Computed values

crystal	space group	case	functional	remark	result	experimental value
ringwoodite (Mg2SiO4)	-	platinum replacing silicon, 1 out of 8	PBEsol	-	net spin moment of the cell 2 μB; largest spin moment on one atom 0.872 μB	-
Ag5Cu4	Fmm2	(010) surface, 5.9 Å film	SCAN+rVV10	-	work function 4.45 eV	-
tetragonal CaCoMnGe2	#119	(100) face, d_slab = 3.9 Å	HSE06	doubtful	work function 3.46 eV	-
Cu4As	I4/m	(110) surface, 12.3 Å film	N12	-	work function 3.69 eV	-
orthorhombic TiCu2Ag2Al	#38	-	PET-MAD-S 1.6 (machine-learned potential)	-	formation energy -0.06 eV/atom	-
cubic Mg4AlNbO8	#216	neutral aluminum monovacancy, 56-site supercell	HSE06	-	theoretical widest gap near the Fermi level 2.601 eV; theoretical gap between filled and empty levels 1.028 eV; net spin moment of the cell 3 μB; largest spin moment on one atom 0.565 μB	-
orthorhombic BaSrBi2O5	#62	-	MACE-MPA-0 (machine-learned potential)	-	formation energy -2.11 eV/atom	-
Bi2SSeI2	Pm	sheet, 1 layer	rVV10	-	electron effective mass 0.25 m_e	-
tetragonal BaZn2AlSn	#107	(100) face, d_slab = 9.2 Å	HSE12+SOC	-	theoretical band gap 0.00 eV	-
alpha-Fe2O3	R-3c	(11-20) surface, 9.4 Å film	r2SCAN	-	largest spin moment on one atom 4.000 μB	-
ZrAg4	-	(001) thin film, ~14 Å thick ({110} of the parent cubic lattice), outermost Ag replaced by Au	HSE06	-	theoretical band gap 0.00 eV	-
monoclinic FeSbS	#14	-	r2SCAN	-	volume 16.4 Å³/atom	volume = 16.59 Å³/atom (diffraction)
rhombohedral CoCuO3	#148	iron replacing cobalt, 1 out of 8	HSE06	-	largest spin moment on one atom 1.411 μB	-
monoclinic AgAuSb2Te2	#8	-	PET-OMat-S (machine-learned potential)	-	shear modulus (Hill average) 14.23 GPa; Young's modulus (Hill average) 35.93 GPa; energy of mixing from AgSbTe and AuSbTe in the C2/m structure 3.531 meV/atom; Poisson's ratio (Hill average) 0.262; longitudinal speed of sound in a polycrystal 2.402 km/s; transverse speed of sound in a polycrystal 1.363 km/s	-
fluorite CaF2	-	(311) face, d_slab = 16.3 Å	HSE06	-	ionization potential 8.81 eV	CaF2 (Fm-3m): ionisation energy = 11.96 eV (printed as work function, Fermi energy plus half the gap)
monoclinic Si8CGe7	#6	gallium replacing silicon (site 4 of 8), x_Ga = 12.5%	PBEsol	-	density of states within about 0.4 eV of the Fermi level 0.163 states/eV per atom	-
cubic LiTiFePt	#216	(110) face, d_slab = 8.3 Å	PBEsol	-	magnetic moment 0.31 μB/atom	-
trigonal HgZn2S3	#156	(11-20) face, d_slab = 9.7 Å	LDA	-	surface energy 0.57 J/m2	-
cubic RhNi3	#221	(111) face, d_slab = 4.1 Å	SevenNet-0 (machine-learned potential)	-	surface energy 1.68 J/m2	-
trigonal Ti2Ni3Si4	#164	(11-20) face, d_slab = 5.7 Å	PBEsol	-	density of states within about 0.2 eV of the Fermi level 0.645 states/eV per atom	-
monoclinic K2TiBr4I2	#12	-	HSE06	doubtful	electron effective mass 2.16 m_e	-
La8As3PS4	R-3m	neutral As interstitial, 32-atom cell	r2SCAN	-	largest shift of a host atom 2.551 Å	-
VNi5In	P4/mmm	neutral In-on-V antisite, 28-atom cell, from the pure elements	SOGGA11	doubtful: it includes the strain energy of another functional's geometry	formation energy 1.57 eV	-
ZrTiSnS6	-	bromine replacing sulfur (site 1 of 2) in a sheet, 1 out of 24	r2SCAN	-	lattice constant a 6.292 Å; height between the outermost atoms 3.167 Å; mean distance from the doped site to its 3 nearest neighbours 2.859 Å; change in area per atom 1.287 %	-
Pu	Fddd	(100) surface, 9.6 Å film	PBEsol	-	work function 3.24 eV	-
tetragonal Cs2Sr2PAs	#99	-	PBEsol	-	bulk modulus 20 GPa	-
Ba3Pt7Cu2	R-3m	neutral Pt vacancy (7-fold site), 36-atom cell, from the pure elements	PET-OMat-S (machine-learned potential)	-	formation energy 1.47 eV	-
HfSc2Pt2Ag3	Amm2	-	r²SCAN+rVV10	doubtful: it includes the strain energy of another functional's geometry	energy of mixing from Sc3Pt2Ag3 and Hf3Pt2Ag3 in the P-62m structure -5.516 meV/atom	-
rhombohedral Zr3N	#167	-	r²SCAN+D3(BJ)-ATM	-	density of states within about 0.2 eV of the Fermi level 0.754 states/eV per atom	-
cubic NpO2	#225	(110) face, d_slab = 3.8 Å	r²SCAN+SOC	-	largest spin moment on one atom 2.882 μB; largest orbital moment on one atom, in size 1.798 μB	-
tetragonal Nb2VAu	#123	(110) face, d_slab = 4.6 Å	HSE06	-	density of states within about 0.2 eV of the Fermi level 0.600 states/eV per atom	-
hexagonal Ta2RuN3	#189	(10-10) face, d_slab = 4.4 Å	WC	doubtful: it includes the strain energy of another functional's geometry	surface energy 3.48 J/m2	-